RPBE gives the (301) surface of intermetallic FePt8 (I4/mmm) an adsorption energy of H by RPBE of -0.35 eV.
hybrid DFT (HSE06) predicts that ZnMnGeO4 (Pnma) has a computed band gap of 2.81 eV.
DFT (r2SCAN) predicts that the scandium vanadium telluride Sc2VTe4 (C2/m) has an energy of formation of -1.22 eV per atom.
DFT (r2SCAN) predicts that zirconium germanate (I41/amd) has a mean surface energy of the equilibrium shape of 1.184 J/m², a share of the equilibrium shape on its main form of face of 54 %, a flatness of the equilibrium shape of 1, an elongation of the equilibrium shape of 1.61, a sphericity of the equilibrium shape of 0.87 and a formation energy of a 5 nm particle of -2.660 eV per atom.
a fit to the RPA's screening (on r2SCAN's bands) predicts that the copper gallium selenide CuGa5Se8 (C2) has an inverse range of the screening of 1.21 Å⁻¹.
DFT (r2SCAN) predicts that BiAlTeO6 (P312) has a volume of 12.4 Å³ per atom.
Experimentally, AgNbO3 (Pbcm) has a volume of 12.15 Å³/atom (292 K, diffraction). DFT (r2SCAN) predicts that AgNbO3 (C2/m) has a volume of 14.2 Å³ per atom.
r2SCAN+U ΔSCF, scaled to measurement gives perovskite gadolinium scandate an energy of Ce³⁺'s lowest 4f-5d absorption of 3.57 eV.
hybrid DFT (HSE06) predicts that the cesium copper magnesium sulfide CsCuMgS2 (I-4m2) has a computed least direct gap of 3.08 eV, a density of 3.94 g/cm³ and an energy above competing phases of 7 meV/atom.
DFT (r2SCAN) predicts that the Al interstitial in zirconium gallium carbide Zr3GaC (Cmcm) (remark: with one Ga atom pushed out of its site) has a voltage for one added Al atom of -0.91 V and a volume that one added Al atom takes up of 21.9 Å³.
r2SCAN+rVV10 predicts that the cadmium zinc oxide Cd3ZnO4 (Pmn21) has a bulk modulus of 120 GPa.
DFT (r2SCAN) gives the (211) surface of intermetallic PtPb2 (I4/mcm) a work function of 4.00 eV.